Calculated properties

AFQMC run on zinc blende ZnS [#216] finished: bulk modulus K = 84 GPa; vs lab value: bulk modulus 77.1 GPa (sphalerite, 298 K, adiabatic, from single-crystal constants)
MACE-MPA-0 (machine-learned potential) run on MoPtO4 [#109] finished: bulk modulus K = 205 GPa
PBEsol run on NiAg4Al5 [P4/mmm] (remark: without LO-TO splitting) finished: top zone-centre optical mode = 326 cm-1
PBEsol run on Zn7S2Te5 [#160] finished: elastic-constant Debye temperature TD = 245.2 K
LDA run on HfNi2Si2 [Fmmm] finished: DOS within ~0.4 eV of EF = 0.556 states/eV per atom
PBEsol run on CeSnO4 [P4/mmm], -1.5% biaxial strain in the (001) plane (remark: without LO-TO splitting) finished: top zone-centre optical mode = 608 cm-1
SevenNet-0 (machine-learned potential) run on Mg7ZnSi4 [#215] finished: VRH shear modulus G = 23.34 GPa, VRH Young's modulus = 61.89 GPa, stiffness matrix element C11 = 87.46 GPa, stiffness matrix element C12 = 45.05 GPa, stiffness matrix element C44 = 24.89 GPa, Poisson's ratio (Hill) = 0.326
HSE06 run on TiW [Cmmm] finished: DOS within ~0.2 eV of EF = 1.039 states/eV per atom, average electron speed at the Fermi level = 4.795 10⁵ m/s
MACE-MPA-0 (machine-learned potential) run on ZnSnPAs [R3m] finished: formation energy from the elements = -0.17 eV per atom
HSE06 run on Hf2TaC3 [#164] finished: formation energy from the elements = -0.99 eV per atom
r2SCAN run on TiIrCu [#63] finished: formation energy from the elements = -0.56 eV per atom
r2SCAN run on Cs2CaCl2I2 [#139], +1.5% uniaxial strain along [100] finished: low-frequency dielectric constant = 6.1
HISS+SOC run on In7As4Sb3 [R3m] finished: calculated energy gap = 0.00 eV
LDA run on ScGa2N3 [Immm] (remark: doubtful: it includes the strain energy of another functional's geometry) finished: formation energy from the elements = -1.18 eV per atom
r2SCAN+D3(BJ) run on KAgSe [#194] finished: calculated minimum direct band gap = 0.490 eV
r2SCAN run on IrCu3 [#194] finished: formation energy from the elements = 0.15 eV per atom
HSE06+D3 run on YClBr2 [#12], +0.75% biaxial strain in the (001) plane finished: d_max from Y to its first coordination shell = 2.799 Å, perpendicular strain ε⊥ along the (001) normal = -0.280 %
r2SCAN run on RbCd5 [#191] finished: DOS within ~0.2 eV of EF = 0.406 states/eV per atom, unscreened plasma energy averaged over polarisation directions = 5.431 eV, free-carrier plasma energy in the ab plane = 4.148 eV, ωp ∥ c = 7.355 eV, orientation-averaged ρλ product = 16.09 10⁻¹⁶ Ω m², ρλ perpendicular to the c-axis = 24.11 10⁻¹⁶ Ω m²
PBEsol run on barium indate [#121] finished: formation energy from the elements = -2.07 eV per atom
PBEsol run on HfTa2Nb3C6 [#99] finished: bulk modulus K = 315 GPa
PBEsol run on CuP2 [P21/c] finished: V/N = 15.6 A^3/atom; vs lab value: volume 16.14 Å³/atom (diffraction)
PBEsol run on Mg4BiAsN6 [#8] (remark: without LO-TO splitting) finished: top zone-centre optical mode = 761 cm-1
r2SCAN run on TiCo2Pt [#123], -1.5% biaxial strain in the (001) plane (remark: doubtful) finished: calculated energy gap = 0.00 eV
r2SCAN run on strontium telluride [#194] finished: V/N = 38.2 A^3/atom